Calculations on delafossite AgAlO2 [R-3m] with DFT-r2SCAN yield an atomic volume of 11.0 Å^3/atom. Experimentally, AgAlO2 (P63/mmc) has a volume of 11.09 Å³/atom (diffraction).
With HSE06+BSE, we obtain for NaBiHf2O6 [R3] (+2% uniaxial strain along [11-20]) a RI at 589 nm (incl. excitons) of 2.334.
Calculations on Mo3Mn [Cmmm, no. 65] with DFT-PBEsol yield a magnetization M of 0.39 μB/atom.
With DFT-HSE06, we obtain for W2RuNi [P4/mmm, no. 123] a DOS near E_F (about ±0.2 eV) of 0.399 states/eV per atom, an average band velocity magnitude at E_F of 6.792 10⁵ m/s, a VRH shear modulus G of 143.3 GPa, an E_Hill of 373.3 GPa, a c11 of 422.3 GPa and a c12 of 315.9 GPa.
With Hartree-Fock, we obtain for Al3P2As [I-4m2, no. 119] (under biaxial strain of +0.5% in the (001) plane) a computed min. direct gap of 8.299 eV.
With CHGNet 0.3.0 (machine-learned potential), we obtain for Ni3ZnC [Pm-3m] (+0.8% biaxial strain in the (001) plane) an atomic volume of 10.7 Å^3/atom.
Calculations on ScZrRhCu [F-43m, no. 216] (under biaxial strain of +2.25% in the (001) plane) with DFT-r2SCAN yield a DOS near E_F (about ±0.2 eV) of 0.705 states/eV per atom, an average band velocity magnitude at E_F of 4.073 10⁵ m/s, an E_strain of 8.645 meV per atom and an average in-plane stress (σ_xx + σ_yy)/2 (tensile > 0) of 3.530 GPa.
With PBEsol+D3(BJ)-ATM, we obtain for Mg4TeSe3 [Pm-3m, no. 221] (under biaxial strain of +2% in the (111) plane) a min. optical phonon freq. at Γ (imag. as negative) of 49.20 1/cm.
With DFT-HSE06, we obtain for B2Al2PAs3 [Cm, no. 8] a computed band gap E_g of 1.07 eV.
With DFT-r2SCAN, we obtain for CaPdAs2O6 [R3, no. 146] (remark: without LO-TO splitting) a maximum zone-center phonon frequency (no LO-TO splitting) of 765 1/cm.
With DFT-r2SCAN, we obtain for Mo3WO12 [P1] (+3% biaxial strain in the (001) plane, other dimensions held) an E_strain of 6.488 meV per atom and an average in-plane stress (σ_xx + σ_yy)/2 (tensile > 0) of 2.495 GPa.
With HSE03, we obtain for Ti4AgZn [P4/mmm, no. 123] a DOS near E_F (about ±0.4 eV) of 0.533 states/eV per atom.
Calculations on Pd3In [Pm-3m, no. 221] (+1.5% equibiaxial strain in (111), other strain components zero) with MACE-MPA-0 (machine-learned potential) yield a min. optical phonon freq. at Γ (imag. as negative) of 92.17 1/cm.
With r2SCAN+D3(BJ), we obtain for SrCaAl [P4/nmm, no. 129] a DOS near E_F (about ±0.2 eV) of 0.863 states/eV per atom.
With rVV10, we obtain for Cu2TeBr6 [R-3] a VRH shear modulus G of 8.04 GPa, an E_Hill of 21.32 GPa, a c11 of 41.18 GPa, a c12 of 18.68 GPa and a c13 of 11.30 GPa.
With PET-OMat-S (machine-learned potential), we obtain for ZrTiSb2 [R-3m] a c44 of 66.81 GPa, a ν (Hill average) of 0.321, a longitudinal sound speed in the polycrystalline material of 4.504 km s⁻¹, a transverse elastic wave velocity in the polycrystal of 2.314 km s⁻¹ and a θ_D^el of 269.4 K.